How well do first-principles methods describe (C4H6O6)(C4H4N2) (P1)?

Volume
- experiment: 9.63 Å³/atom (293 K, diffraction)
- calculated, r²SCAN+D3(BJ): 8.949 Å³/atom
- calculated, HSE06+D3: 9.13 Å³/atom
- calculated, PET-MAD-S 1.6+D3(BJ) (machine-learned potential): 9.018 Å³/atom
- calculated, r²SCAN+rVV10: 8.82 Å³/atom
- calculated, rVV10: 9.044 Å³/atom